NaScHf2O6 in Amm2 was studied in r²SCAN, where its ΔH_f equals -3.4 eV atom⁻¹.
cubic perovskite KZnF3 was studied in GGA-PBEsol, where its average volume per atom equals 13 Å^3/atom. When it is measured, the volume is 13.29 Å³/atom (diffraction).
Al1 In1 P2 in P-4m2 was studied in HSEsol, where its theoretical band gap E_g equals 2.2 eV. Experiment gives Al0.5In0.5P (alloy, F-43m) a smallest direct gap of 2.69 eV (film, 5 K).
Within r2SCAN+rVV10, Bi1 Cr2 P1 in P-6m2 is found to have a total magnetic moment per atom of 1.6 μ_B/atom.
Within GGA-PBEsol, Li1 O2 Ti1 in R3m is found to have a ΔH_f of -2.6 eV atom⁻¹.
monoclinic Ga2Se3 was studied in GGA-PBE, where its a-axis lattice constant equals 6.812 Å, its length of lattice vector b equals 11.99 Å, its unit-cell parameter c equals 6.775 Å, its crystallographic density D_x equals 4.769 g/cc, its mean nearest-neighbor separation equals 2.425 Å and its β (conventional cell) equals 108.6 °. When it is measured, a = 6.661, b = 11.652, c = 6.649 Å (X-ray powder diffraction, on the paper's own axes).
Within rSCAN, rock-salt RbI in Fm-3m (at 4.5 GPa) is found to have an average volume per atom of 40 Å^3/atom. In experiments on RbI (Fm-3m) at ambient pressure, the volume is 49.21 Å³/atom (diffraction).
As1 B2 Sb1 in P-4m2 ((001) in-plane biaxial strain of -2%) was studied in GGA-PBE, where its theoretical band gap E_g equals 0.6 eV.